Compound, Symmetry, System, Theory, Remark, Result, experiment
Ruddlesden-Popper strontium orthotitanate, I4/mmm, "+3% shear, axes [110] and [001]", r2SCAN meta-GGA, -, E_strained − E_unstrained 2.793 meV per atom; shear stress 2.183 GPa, -
monoclinic Nb2Mo5W5 intermetallic, P2/c, (001)-plane biaxial strain: +1%, GGA-PBEsol, -, volume per atom 16 Å³/atom, -
HfMnC, P-62m, -, revTPSS, doubtful: it includes the strain energy of another functional's geometry, ΔE_f -0.5 eV atom⁻¹, -
tetragonal RhNi2Cu2Al5 intermetallic, P4mm, (001)-plane biaxial strain: -0.5%, r2SCAN meta-GGA, -, unit cell dimension a 2.926 Å; lattice parameter c 14.56 Å; ρ_calc 6.427 g/cm³; mean NN distance 2.511 Å; shortest center-to-vertex distance in the Ni coordination polyhedron 2.464 Å; first-shell Ni bond distance (max.) 2.926 Å, -
tetragonal lanthanum palladium aluminum silicide (La2Pd4Al3Si), P-4m2, -, GGA-PBEsol, doubtful, average DOS within approximately ±0.2 eV of the Fermi level 0.651 states/eV per atom, -
tetragonal BaMgPH, P4/nmm, constrained to the BaMgAsH lattice, GGA-PBEsol, -, shear modulus (VRH average) 24.41 GPa; aggregate Young's modulus Y (VRH) 59.20 GPa; C11 88.74 GPa; C12 6.68 GPa; C13 22.99 GPa, -
cubic cobalt ruthenium antimonide (CoRu2Sb), Fm-3m, (111)-plane biaxial strain: +1%, GGA-PBEsol, -, volume per atom 14 Å³/atom, -
orthorhombic lutetium cobalt nickel silicide (Lu2Co3NiSi4), C222, -, HSE06 hybrid DFT, -, average DOS within approximately ±0.2 eV of the Fermi level 0.376 states/eV per atom, -
hexagonal calcium gold arsenide (CaAuAs), P-6m2, "+2.4% strain along [1-100], no Poisson relaxation", GGA-PBEsol, -, calculated E_g 0.0 eV, -
cubic TiMnCo4 intermetallic, F-43m, -, PBEsol+SOC, -, net spin moment 1.3 μB/atom, -
tetragonal zirconium niobium nitride (ZrNb2N), P4/nmm, -, HSE12s, -, average DOS within approximately ±0.2 eV of the Fermi level 0.620 states/eV per atom, -
triclinic cadmium hafnium tin oxide (Cd4Hf3SnO12), P-1, "ε_[001] = -3%, uniaxial", PET-OMat-S (machine-learned potential), -, volume per atom 13 Å³/atom, -
trigonal aluminum indium nitride (AlInN2), P3m1, -, LAK, -, m_h* (harmonic average over directions) 0.550 mₑ, -
tetragonal hafnium zirconium titanium phosphide (Hf6ZrTiP2), P4/mmm, -, GGA-PBEsol, -, net spin moment 0.1 μB/atom, -
monoclinic Ca4SbBr5, C2/m, "ε_[010] = -1.5%, uniaxial", GGA-PBEsol, -, m_h* (harmonic average over directions) 0.461 mₑ; E_strained − E_unstrained 0.907 meV per atom; uniaxial stress (tension positive) -0.600 GPa, -
triclinic C12H12N2Te2, P-1, P = 3 GPa, PET-OMAD-S+D3(BJ) (machine-learned potential), -, volume per atom 9 Å³/atom, "C12H12N2Te2 (P-1) at ambient pressure: volume 11.63 Å³/atom (93 K, diffraction)"
trigonal cesium yttrium cadmium chloride (CsYCdCl6), P312, -, evGW0@r2SCAN, -, calculated E_g^dir 7.486 eV, -
tetragonal NiAuSn4 intermetallic, P4/mmm, -, PBEsol+DMFT, -, calculated E_g 0.0 eV, -
Fe2Rh5Pt, I4/mmm, -1.5% biaxial strain in the (001) plane, r2SCAN meta-GGA, -, calculated E_g 0.0 eV, -
monoclinic palladium tin phosphide (PdSn3P4), Pc, -, MS2, doubtful: it includes the strain energy of another functional's geometry, relative energy vs. I-42m ordering 47.01 meV per atom, -
Cs6GaBAs4, C2, -, HSE06 hybrid DFT, doubtful, m_h* (harmonic average over directions) 1.883 mₑ, -
rhombohedral sodium tin arsenide (NaSnAs), R-3m, -, HSE06 hybrid DFT, -, calculated E_g^dir 0.588 eV, "NaSnAs (P63mc): smallest direct gap 0.76 eV (powder, diffuse reflectance)"
monoclinic CdZnSiO4, P2/m, -, BLYP+D3, -, calculated E_g 1.6 eV, -
tetragonal hafnium titanate, P-42_1m, (001)-plane biaxial strain: +1.6%, PET-MAD-S 1.6 (machine-learned potential), -, E_strained − E_unstrained 6.432 meV per atom; ⟨σ_∥⟩ (tension positive) 5.478 GPa, -
monoclinic In2Se3S2, Cm, -, r2SCAN+D3(BJ), doubtful, m_h* (harmonic average over directions) 0.685 mₑ, -
hexagonal ruthenium silicide (Ru2Si), P-62m, -, DFT-LDA, -, average DOS within approximately ±0.2 eV of the Fermi level 1.245 states/eV per atom, -
rhombohedral HgZn4S2Te3, R3m, (0001)-plane biaxial strain: +1%, HSE06 hybrid DFT, -, calculated E_g 0.3 eV, -
Mg2GeO4, Fd-3m, -, GGA-PBEsol, -, static k value 8, -
La2CoAuC, P4/mmm, -, MACE-MPA-0 (machine-learned potential), -, incompressibility 88 GPa, -
triclinic C18H10O4, P-1, -, HSE06+D3(BJ), doubtful: the cell isn't fully relaxed, volume per atom 10 Å³/atom, "volume 10.14 Å³/atom (173 K, diffraction)"
L21 NbCo2Al, -, -, GGA-PBEsol, -, ΔE_f -0.4 eV atom⁻¹, -
triclinic MnPd4 intermetallic, P-1, "ε_[010] = -0.5%, uniaxial", GGA-PBEsol, -, volume per atom 14 Å³/atom, -